Computed values

The (11-20) surface of Nb2CN in R-3m (7.8 Å film) was studied in PBE, where its density of states within about 0.2 eV of the Fermi level equals 0.376 states/eV per atom.
A sheet of InGaSe2 in R3m (3 layers) was studied in HSE06, where its calculated band gap equals 1.50 eV.
Within GFN1-xTB (tight binding), a Bi_Nb center in NbMoS4 in Pmma (1 of 4 replaced) (remark: doubtful: it relaxed to a cell whose proportions differ from the given one's by over 8%) is found to have a density of states within about 0.4 eV of the Fermi level of 0.617 states/eV per atom.
Within HSE06, ordered Hf0.5Zr0.5S2 in P-3m1 is found to have a calculated widest gap near the Fermi level of 1.518 eV and a calculated gap between filled and empty levels of 1.518 eV.
An Au_Ta center in Ta in Im-3m (1 of 32 replaced) was studied in r2SCAN (remark: doubtful: it includes the strain energy of another functional's geometry), where its substitution energy equals -0.37 eV.
KTiSn2O6 in Amm2 was studied in PBE, where its density of states within about 0.4 eV of the Fermi level equals 0.181 states/eV per atom.
Within PBE, the FeB (001) surface in Pnma (film thickness 5.9 Å) (remark: doubtful: it includes the strain energy of another functional's geometry) is found to have a surface energy of 2.68 J/m2.
The (100) surface of PtZnAl4 in I422 (6.1 Å film) was studied in LDA, where its calculated band gap equals 0.00 eV.
Within PBE, a (001) surface slab of MgO (thickness ≈ 8 Å, Ni substituted for the outermost Mg) is found to have a density of states within about 0.2 eV of the Fermi level of 0.294 states/eV per atom, a spin polarisation near the Fermi level of -51.45 % and a largest spin moment on one atom of 1.359 μB.
An isolated sheet of MoSe2 in P21/m (3L) was studied in LDA, where its calculated band gap equals 0.00 eV. In experiments on MoSe2 (monolayer, P63/mmc), the optical gap is 1.57 eV (monolayer, 300 K, photoluminescence).
Within PBE, GaAlNAs in P3m1 is found to have a density of states within about 0.2 eV of the Fermi level of 0.141 states/eV per atom.
An isolated sheet of HfSn2Se6 in C2/m (2L) was studied in optB88-vdW, where its electron affinity equals 5.82 eV.